With HSE06@PBE, we obtain for InGaAl2Sb4 [Amm2] a calculated bandgap of 0.78 eV.
Calculations on Ta6BSi2 [P-62m] with r²SCAN yield a calculated bandgap of 0.00 eV.
With PBE, we obtain for trigonal C$_{2}$SiW [P3m1] (P3m1 configuration, 25% heteroatomic pairs) a calculated bandgap of 0.00 eV.
With PBE+D3(BJ), we obtain for tetragonal HgIn$_{2}$Te$_{4}$ [I$\bar{4}$] a calculated bandgap of 0.62 eV. Experiment gives it a band gap of 0.86 eV.
Calculations on monoclinic HfN$_{2}$OZr [Cm] (+4.5% biaxial strain parallel to (010), zero out-of-plane strain) with HSE06@PBE yield a calculated bandgap of 3.06 eV.
Calculations on a sheet of Ge2SSe with HSE06 yield a calculated bandgap of 1.41 eV.
With HSEsol, we obtain for tetragonal CdO$_{2}$Sn [P4/nmm] a calculated bandgap of 1.61 eV.
Calculations on TiSn4S8Se2 [P3m1] with WC yield a calculated bandgap of 0.28 eV.
With GW (G0W0@PBE), we obtain for trigonal C$_{2}$SiTi [P3m1] (same cell size and shape as ZrSiC$_{2}$) a calculated bandgap of 1.45 eV.
Calculations on trigonal Pt$_{3}$Se$_{10}$Ti$_{2}$ [P$\bar{3}$m1] ((0001) plane strained biaxially by +2.4%) with PBE+D3(BJ) yield a calculated bandgap of 0.00 eV.
Calculations on costibite cobalt antimony sulfide with LDA (VWN) yield a calculated bandgap of 0.00 eV. Experiment gives CoSbS (phase not stated) a band gap of 0.69 eV (from high-temperature resistivity, resistivity Arrhenius fit).
With HSE06@PBE, we obtain for 2H-aluminum nitride a calculated bandgap of 5.39 eV. Experimentally, it has a band gap of 6.2 eV (adamantine, 300 K).
Calculations on h-boron nitride (+0.8% [11$\bar{2}$0] uniaxial strain) with HSE06@PBE yield a calculated bandgap of 4.75 eV. In experiments on unstrained BN (hexagonal, P63/mmc), the band gap is 5.96 eV (quasi-direct).
Calculations on orthorhombic dicobalt germanide [Pnma] ((010) plane strained biaxially by -1%) with PBE yield a calculated bandgap of 0.00 eV. Experimentally, unstrained Co2Ge (hexagonal, P63/mmc) has a band gap of 0 eV (metallic, no gap).
Calculations on a freestanding sheet of GaIn$_{3}$SSe$_{3}$ (isotropic in-plane strain of -1.2%) with HSE06@PBE yield a calculated bandgap of 2.43 eV.
Calculations on orthorhombic AuCoNbY [Amm2] (under 3 GPa) with PBEsol yield a calculated bandgap of 0.00 eV.
With HSE06@PBE, we obtain for tetragonal O$_{5}$SnW [I4mm] a calculated bandgap of 4.01 eV.
With GFN1-xTB (tight binding), we obtain for trigonal GeSi$_{2}$ [P3m1] a calculated bandgap of 0.38 eV.
With RPBE, we obtain for monoclinic ordered Ta$_{1.5}$Nb$_{0.5}$O$_{5}$ [Cm] (+1.5% biaxial strain parallel to (100), zero out-of-plane strain) a calculated bandgap of 1.81 eV.
Calculations on tetragonal HfO$_{6}$Pb$_{2}$Ti [P4mm] with HSEsol yield a calculated bandgap of 2.98 eV.
With PBEsol, we obtain for cubic AgSnZn$_{2}$ [F$\bar{4}$3m] a calculated bandgap of 0.00 eV.
With r2SCAN+D3(BJ), we obtain for monoclinic NbS$_{8}$W$_{3}$ [Cm] (-2% [010] uniaxial strain) a calculated bandgap of 0.00 eV.
Calculations on monoclinic ordered Ge$_{0.5}$Si$_{0.5}$O$_{2}$ [C2] (under 12 GPa) with PBE0@PBE yield a calculated bandgap of 7.00 eV.
With PBEsol, we obtain for trigonal ordered Mg$_{0.25}$Zn$_{0.75}$O [P3m1] ((11$\bar{2}$0) plane strained biaxially by -2.4%) a calculated bandgap of 1.12 eV. Measurements on Mg0.25Zn0.75O (alloy, wurtzite, P63mc) find a band gap of 3.8 eV (film, 300 K, optical absorption).